First-principles data

At the PBEsol level, CoPd3Ni3 (Imm2) shows an a of 2.627 Å, a b-axis lattice constant of 3.548 Å, a c-axis length of 18.55 Å, a mass density of 10.65 g/cc, an average nearest-neighbor distance ⟨dNN⟩ of 2.487 Å and an average distance from Pd to its 12 nearest neighbors of 2.636 Å.
At the r²SCAN level, La8Ga2Si (P-1) shows an a of 5.186 Å, a b-axis lattice constant of 7.136 Å and a c-axis length of 9.914 Å.
At the rVV10 level, WMo2VTe8 (Pmm2) shows an a of 3.607 Å, a b-axis lattice constant of 14.06 Å and a c-axis length of 6.276 Å.
According to PBEsol, MnMoP2 (P6_3/mmc) has an a of 3.204 Å and a c-axis length of 11.77 Å.
At the r²SCAN level, a vanadium atom occupying an Ag lattice site in L12 Ag3In (1 in 24) shows an a of 4.185 Å, an average distance from the dopant site to its 12 nearest neighbors of 2.953 Å and a change in average atomic volume of 0.021 %.
At the r²SCAN level, Cd_Al in PtPdAgAl (P4mm) (1 in 8) shows an a of 2.917 Å, a c-axis length of 7.201 Å, an average distance from the dopant site to its 12 nearest neighbors of 2.761 Å and a change in average atomic volume of 1.320 %.
At the PBEsol level, Si substituting for P in BaNi2P2O8 (R-3) (1 in 8) (remark: not the ground state) shows an a of 4.768 Å, a c-axis length of 23.38 Å, an average distance from the dopant site to its 4 nearest neighbors of 1.648 Å and a change in average atomic volume of 0.565 %.
At the r²SCAN level, TiVPd4 (C2/m) shows an a of 4.639 Å, a b-axis lattice constant of 8.422 Å, a c-axis length of 2.815 Å, a mass density of 9.953 g/cc, an average nearest-neighbor distance ⟨dNN⟩ of 2.687 Å and an average distance from V to its 12 nearest neighbors of 2.736 Å.
At the r²SCAN level, Al substituting for Mg in Ca2MgCu2 (P-3m1) (1 in 6) shows an a of 4.340 Å, a c-axis length of 8.037 Å, an average distance from the dopant site to its 6 nearest neighbors of 2.487 Å and a change in average atomic volume of -0.826 %.
According to r²SCAN, Fe5CoGe6 (P2/m) (remark: doubtful: the cell may not be fully relaxed) has an a of 5.019 Å, a b-axis lattice constant of 4.035 Å and a c-axis length of 8.483 Å.
At the r²SCAN level, Si_Ge in Ag2ZnGeTe4 (I-4) (1 in 4) shows an a of 6.356 Å, a c-axis length of 12.03 Å, an average distance from the dopant site to its 4 nearest neighbors of 2.546 Å and a change in average atomic volume of -0.527 %.
At the r²SCAN level, Ga_In in WPt6In (P4/mmm) (1 in 4) shows an a of 3.951 Å, a c-axis length of 8.007 Å, an average distance from the dopant site to its 12 nearest neighbors of 2.817 Å and a change in average atomic volume of -0.880 %.
According to r²SCAN+D3(BJ), Br_S in WSSe (P-6m2) (1 in 8) has an a of 3.248 Å, a c-axis length of 12.81 Å, an average distance from the dopant site to its 3 nearest neighbors of 2.664 Å and a change in average atomic volume of 1.599 %.
According to r²SCAN, ZrTiSi2O8 (Cm) has an a of 11.94 Å, a b-axis lattice constant of 3.636 Å and a c-axis length of 6.891 Å.
At the r²SCAN level, YTiGe (I4/mmm) shows an a of 4.057 Å, a c-axis length of 15.44 Å, a mass density of 5.474 g/cc, an average nearest-neighbor distance ⟨dNN⟩ of 2.839 Å and a minimum nearest-neighbour distance of 2.768 Å. Experimentally, YTiGe (I4/mmm) has a = 4.049, c = 15.258 Å (diffraction).
According to r²SCAN, Mo_Fe in iron monosilicide (FeSi) (Pm-3m) (1 in 16) has an a of 2.750 Å, an average distance from the dopant site to its 8 nearest neighbors of 2.432 Å and a change in average atomic volume of 2.485 %.
At the r²SCAN level, Mg_Zn (14-fold site) in Y4FeZn3 (P4/mmm) (1 in 12) shows an a of 3.561 Å, a c-axis length of 14.25 Å, an average distance from the dopant site to its 14 nearest neighbors of 3.331 Å and a change in average atomic volume of 1.179 %.
At the r²SCAN level, TiNb3Co7Cu (R3m) shows an a of 4.735 Å and a c-axis length of 23.02 Å.
According to r²SCAN, Bi_Sn (site 2 of 4) in SnGe2 (Pmm2) (1 in 8) has an a of 4.241 Å, a b-axis lattice constant of 4.254 Å, a c-axis length of 18.15 Å, an average distance from the dopant site to its 4 nearest neighbors of 2.829 Å and a change in average atomic volume of 1.834 %.
At the r²SCAN level, Hg substituting for Ag in MgSc4AgZn2 (R-3m) (14.3% Hg) shows an a of 4.828 Å, a c-axis length of 23.70 Å, an average distance from the dopant site to its 8 nearest neighbors of 2.941 Å and a change in average atomic volume of 0.329 %.
At the r²SCAN level, La4Pt3Ag (Pmm2) shows an a of 4.008 Å, a b-axis lattice constant of 4.656 Å and a c-axis length of 11.18 Å.
According to r²SCAN, Au_Ag in WPd2Ag (P4/mmm) (12.5% Au) has an a of 2.787 Å, a c-axis length of 8.006 Å, an average distance from the dopant site to its 12 nearest neighbors of 2.856 Å and a change in average atomic volume of 0.116 %.
At the HSE06 level, rhombohedral barium bismuthate shows an a of 6.176 Å, a c-axis length of 14.93 Å, a mass density of 7.964 g/cc, an average nearest-neighbor distance ⟨dNN⟩ of 2.250 Å and an average distance from Bi to its 6 nearest neighbors of 2.207 Å. Measurements on it find a = 6.173, c = 15.015 Å (diffraction). Measurements on BaBiO3 (orthorhombic) find a density of 7.88 g/cm³.
According to r²SCAN, Pt substituting for Ni in Ir3Ni (P4/mmm) (1 in 8) has an a of 2.704 Å, a c-axis length of 7.383 Å, an average distance from the dopant site to its 12 nearest neighbors of 2.673 Å and a change in average atomic volume of 1.373 %.